First-principles data

When InAs (F-43m) is measured, the volume is 27.79 Å³/atom (diffraction). Within SevenNet-l3i5 (machine-learned potential), rock-salt InAs (space group Fm-3m) is found to have a volume per atom of 23.9 Å³ per atom.

WNbS2Te2 (space group P-6m2) was studied in PBE+D3(BJ), where its volume per atom equals 20.8 Å³ per atom.

Within rVV10, AlB2N3 (space group R32) (at 2 GPa) is found to have a volume per atom of 9.9 Å³ per atom.

Experiment gives TaSi2 (P6422) a volume of 14.47 Å³/atom (diffraction). C40 TaSi2 (space group P6422) was studied in DFT-PBE, where its volume per atom equals 14.7 Å³ per atom.

CuPt-ordered GaP0.5As0.5 was studied in SevenNet-0 (machine-learned potential), where its volume per atom equals 22.2 Å³ per atom.

Within DFT-PBEsol, Nb3W3Al2 (space group R32) is found to have a volume per atom of 16.0 Å³ per atom.

Measurements on Fe (Im-3m) at ambient pressure find a volume of 11.78 Å³/atom (298 K, diffraction). bcc Fe (space group Im-3m) (under 2 GPa) was studied in PET-OMat-S (machine-learned potential), where its volume per atom equals 11.2 Å³ per atom.

Within DFT-PBEsol, In3AlPSb3 (space group R3m) is found to have a volume per atom of 24.4 Å³ per atom.

monoclinic VNb5N3 (space group Cm) (under biaxial strain of -0.75% in the (001) plane) was studied in DFT-PBE, where its volume per atom equals 13.0 Å³ per atom.

orthorhombic MoW2O9 (space group Cmmm) (under biaxial strain of +2% in the (010) plane) was studied in DFT-PBE, where its volume per atom equals 15.9 Å³ per atom.

Measurements on Cr2MnO4 (Fd-3m) find a volume of 10.72 Å³/atom (diffraction). Within rigid-ion Morse (force field), tetragonal Cr2MnO4 (space group I41md) (remark: doubtful) is found to have a volume per atom of 11.0 Å³ per atom.

In the lab, GaInO3 (P63/mmc) shows a volume of 11.42 Å³/atom (diffraction). Within PET-MAD-S 1.6 (machine-learned potential), rhombohedral GaInO3 (space group R-3) is found to have a volume per atom of 11.1 Å³ per atom.